Calculated properties

compound & symmetry & case & method & remark & result & experimental value \\
\hline
orthorhombic CsPbBr3 & Pnma & -0.5% biaxial strain in the (010) plane & r2SCAN & - & lattice parameter a 9.801 Å; lattice constant b 4.630 Å; lattice constant c 16.86 Å; calculated density 5.035 g/cm^3; avg. NN distance r$_{NN}$ 3.115 Å; minimum first-shell distance around Pb 2.864 Å & CsPbBr3 (Pnma): a = 8.244, b = 11.735, c = 8.198 Å (293 K, diffraction, on the paper's own axes); unstrained CsPbBr3 (orthorhombic, Pnma): density 4.86 g/cm³ \\
Ba$_{6}$MgAu & I4/mmm & - & r2SCAN & - & lattice parameter a 5.990 Å; lattice constant c 22.45 Å; calculated density 4.309 g/cm^3; avg. NN distance r$_{NN}$ 3.743 Å & - \\
V$_{3}$GeN & Cmcm & +3.6% biaxial strain in the (001) plane & r2SCAN & - & lattice parameter a 3.138 Å; lattice constant b 10.39 Å; lattice constant c 7.513 Å; calculated density 6.492 g/cm^3; avg. NN distance r$_{NN}$ 2.109 Å; minimum first-shell distance around V 1.930 Å & - \\
HfTa4W5 & P4/mmm & - & r2SCAN & - & lattice parameter a 3.240 Å; lattice constant c 16.32 Å; calculated density 17.66 g/cm^3; avg. NN distance r$_{NN}$ 2.799 Å; minimum first-shell distance around W 2.775 Å; maximum distance from W to its first-shell neighbors 3.506 Å & - \\
GdMnRuGe$_{2}$ & I$\bar{4}$m2 & - & PBEsol & - & lattice parameter a 4.007 Å; lattice constant c 10.58 Å; calculated density 8.963 g/cm^3; avg. NN distance r$_{NN}$ 2.566 Å; minimum first-shell distance around Gd 3.104 Å; maximum distance from Gd to its first-shell neighbors 3.318 Å & - \\
Co$_{2}$Ag$_{2}$Ir$_{3}$ & Cm & +0.8% biaxial strain in the (001) plane & PBEsol & - & lattice parameter a 9.257 Å; lattice constant b 2.714 Å; lattice constant c 7.736 Å; calculated density 15.56 g/cm^3; avg. NN distance r$_{NN}$ 2.547 Å; minimum first-shell distance around Ir 2.503 Å & - \\
Nb$_{2}$GeSe$_{2}$ & R$\bar{3}$m & -1.2% uniaxial strain along [1-100] & r2SCAN+D3(BJ) & - & lattice parameter a 3.596 Å; lattice constant c 27.18 Å; calculated density 6.756 g/cm^3; avg. NN distance r$_{NN}$ 2.581 Å; minimum first-shell distance around Se 2.636 Å; maximum distance from Se to its first-shell neighbors 2.637 Å & - \\
YbFCl & P4/nmm & at 12 GPa & HSE06 & doubtful: two programs disagree under PBEsol & lattice parameter a 3.648 Å; lattice constant c 6.361 Å; calculated density 8.927 g/cm^3; avg. NN distance r$_{NN}$ 2.405 Å; minimum first-shell distance around F 2.221 Å; maximum distance from F to its first-shell neighbors 2.221 Å & YbFCl (PbFCl type (matlockite), P4/nmm) at ambient pressure: a = 3.94, c = 6.825 Å \\
BaSiO$_{3}$ & R$\bar{3}$m & - & HSE06 & - & lattice parameter a 5.535 Å; lattice constant c 19.93 Å; calculated density 6.032 g/cm^3; avg. NN distance r$_{NN}$ 2.003 Å; minimum first-shell distance around O 1.785 Å; maximum distance from O to its first-shell neighbors 1.854 Å & BaSiO3 (P212121): density 4.4 g/cm³ (given as specific gravity) \\
MoIr$_{2}$Co & Ama2 & +2% uniaxial strain along [100] & r2SCAN & - & lattice parameter a 4.420 Å; lattice constant b 9.384 Å; lattice constant c 5.348 Å; calculated density 16.15 g/cm^3; avg. NN distance r$_{NN}$ 2.627 Å; minimum first-shell distance around Mo 2.598 Å & - \\
GeIrF$_{6}$ & R$\bar{3}$ & - & r2SCAN & - & lattice parameter a 5.064 Å; lattice constant c 13.87 Å; calculated density 6.128 g/cm^3; avg. NN distance r$_{NN}$ 1.889 Å & - \\
GaAl$_{2}$N$_{3}$ & Amm2 & - & r2SCAN & - & lattice parameter a 4.310 Å; lattice constant b 3.303 Å; lattice constant c 17.16 Å; calculated density 4.504 g/cm^3; avg. NN distance r$_{NN}$ 1.900 Å & - \\